First-principles data

Q: What does DFT-LDA give for Sc4S [R-3m] (at 0.5 GPa)?
A: The mean density of states in a window of roughly ±0.2 eV centred on EF is 1.304 states/eV per atom.

Task: estimate the HSE06 hybrid DFT result for ScAlN2 [P4/mmm] (at p = 3 GPa).
Answer: volumetric change -1.234 %

Q: What does rVV10 give for ZnSb2Te [R3m]?
A: The G_Hill is 16.46 GPa, the modulus of elasticity (Hill average) is 42.38 GPa, the C11 is 65.24 GPa, the C12 is 27.10 GPa, the C13 is 18.86 GPa and the C33 is 45.48 GPa.

Task: estimate the SG4 result for SbNbO4 [Cmc2_1] (biaxial ε∥ = -0.8%, (001) plane).
Answer: ΔE vs. the undeformed cell 1.335 meV per atom and average in-plane stress (tensile positive) -1.784 GPa

Task: estimate the r2SCAN meta-GGA result for Ga5N2As3 [R3m] (at 12 GPa).
Answer: unit cell dimension a 3.557 Å, length of lattice vector c 44.24 Å, crystal density 6.181 g/cm³, average nearest-neighbor distance 2.114 Å, distance from gallium to the closest atom in its first coordination shell 1.903 Å and longest Ga–neighbour distance in the first coordination sphere 2.356 Å

Task: estimate the r2SCAN meta-GGA result for Pb2SnSTeSe [C2] (remark: doubtful: the cell and its end members may not have kept one structure).
Answer: energy relative to the composition-weighted average of Pb2SnSSe2 and Pb2SnSTe2 in their Imm2 forms 13.20 meV per atom

Q: What does MS1 give for hexagonal MoP (+2.4% [11-20]/[0001] shear strain)?
A: The theoretical energy gap is 0.0 eV.
In experiments on unstrained MoP (P-6m2), the band gap is 0 eV (a metal, no gap).

Q: What does r2SCAN+D3(BJ)-ATM give for BaTiP2S8 [P-3]?
A: The harmonic mean of the directional hole effective masses is 1.056 mₑ.

Q: What does HSE06 hybrid DFT give for SrRuTeO6 [P312] (at 5 GPa)?
A: The softest optical mode frequency at q = 0 (negative if unstable) is 139.7 cm⁻¹.

Q: What does r2SCAN meta-GGA give for MgZn4S3Se2 [R3m] (uniaxial strain ε = +1.2% along [1-100]) (remark: without LO-TO splitting)?
A: The highest-frequency Γ mode without LO–TO splitting is 383 cm⁻¹.

Task: estimate the HSE06 hybrid DFT result for Zr4PtCu [Cmmm].
Answer: formation energy from the elements -0.5 eV/atom

Task: estimate the HSE06+D3(BJ) result for InGaSb2Se2Te4 [Pm] (remark: doubtful: it includes the strain energy of another functional's geometry).
Answer: energy relative to the composition-weighted average of InSbSeTe2 and GaSbSeTe2 in their R3m forms 7.386 meV per atom

Q: What does optB88-vdW give for HfZrMoCu [F-43m] (using the HfZrMoIr cell parameters)?
A: The theoretical energy gap is 0.0 eV.

Task: estimate the PET-OMat-S (machine-learned potential) result for HfRuNiAl [F-43m] (remark: without LO-TO splitting).
Answer: highest-frequency Γ mode without LO–TO splitting 271 cm⁻¹

Q: What does HSE06 hybrid DFT give for Ba4Se3Te [I4/mmm] (uniaxial strain ε = +1% along [110])?
A: The theoretical energy gap is 2.6 eV.

Task: estimate the MGGAC result for SrNb2O6 [C2/m].
Answer: theoretical energy gap 4.3 eV
Measurements on SrNb2O6 (P21/c) find a band gap of 4.18 eV (powder, UV-vis diffuse reflectance absorption edge).